SnGe5Se2Te4 (Cm), +1% uniaxial strain along [001] | DFT-PBE | atomic volume 27.6 Å³ per atom
WTeMo$_{2}$O$_{12}$ (P4), biaxially strained by -2.25% in the (100) plane | DFT-r2SCAN | atomic volume 12.7 Å³ per atom
2H-tungsten disulfide | DFT (LDA) | atomic volume 17.1 Å³ per atom [experimental value: volume = 17.68 Å³/atom (diffraction)]
WCoP (Pnma) | PET-MAD-S 1.6 (machine-learned potential) | atomic volume 12.0 Å³ per atom
Pd$_{2}$GeSi (P2$_{1}$/m) | PET-OMat-S (machine-learned potential) | atomic volume 15.9 Å³ per atom
diamond-cubic germanium (Fd-3m) | WC | atomic volume 23.0 Å³ per atom [experimental value: volume = 22.64 Å³/atom (298 K, diffraction)]
HgZnTe2 (R3m), -1.2% biaxial strain in the (0001) plane | Stillinger-Weber (force field) | atomic volume 30.5 Å³ per atom
CoIr (P6$_{3}$/mmc), biaxially strained by +1.2% in the (0001) plane | PET-OMat-S (machine-learned potential) (remark: not the ground state) | atomic volume 13.2 Å³ per atom
LiAlSn2O6 (R3) | rigid-ion Morse (force field) | atomic volume 10.6 Å³ per atom
Nb$_{3}$TaCN$_{3}$ (Pmm2) | LAK | atomic volume 11.3 Å³ per atom
boron phosphide (P-6m2) | DFT (LDA) | atomic volume 15.5 Å³ per atom [experimental value: BP (F-43m): volume = 11.77 Å³/atom (diffraction)]
SnGaSrH (P3m1) | DFT-PBEsol | atomic volume 21.4 Å³ per atom [experimental value: volume = 22.59 Å³/atom (diffraction)]
MoWO$_{6}$ (Imma), at a pressure of 4.5 GPa | rev-vdW-DF2 | atomic volume 13.7 Å³ per atom
wurtzite ZnO (P63mc), +0.75% biaxial strain in the (0001) plane | SevenNet-0 (machine-learned potential) | atomic volume 12.5 Å³ per atom [experimental value: unstrained ZnO (P63mc): volume = 11.90 Å³/atom (293 K, diffraction)]
CuBiNF (P3m1) | WC | atomic volume 17.0 Å³ per atom
Zn$_{2}$GeSiN$_{4}$ (Pc) | PET-OMat-S (machine-learned potential) | atomic volume 11.1 Å³ per atom
Co3NiSi8 (Cmmm), at 8 GPa | DFT-PBE | atomic volume 12.4 Å³ per atom
KSb$_{2}$ (Fd-3m) | WC | atomic volume 31.4 Å³ per atom
ruthenium dioxide (P4$_{2}$/mnm) | GFN1-xTB (tight binding) | atomic volume 10.6 Å³ per atom [experimental value: volume = 10.45 Å³/atom (diffraction)]
HfCaO$_{2}$I$_{2}$ (P4mm), at a pressure of 2 GPa | PBE+D3(BJ) | atomic volume 20.7 Å³ per atom
SbVBr$_{8}$ (P2), biaxially strained by -1.5% in the (010) plane | PBE+D3(BJ) | atomic volume 30.0 Å³ per atom
calcium titanate (P4mm) | DFT-PBE | atomic volume 12.3 Å³ per atom [experimental value: CaTiO3 (Pnma): volume = 11.18 Å³/atom (diffraction)]
AuPt (R-3m), biaxially strained by +1.6% in the (0001) plane | EAM (force field) | atomic volume 17.4 Å³ per atom
GaInCu$_{2}$O$_{4}$ (Imm2) | DFT-PBEsol | atomic volume 12.2 Å³ per atom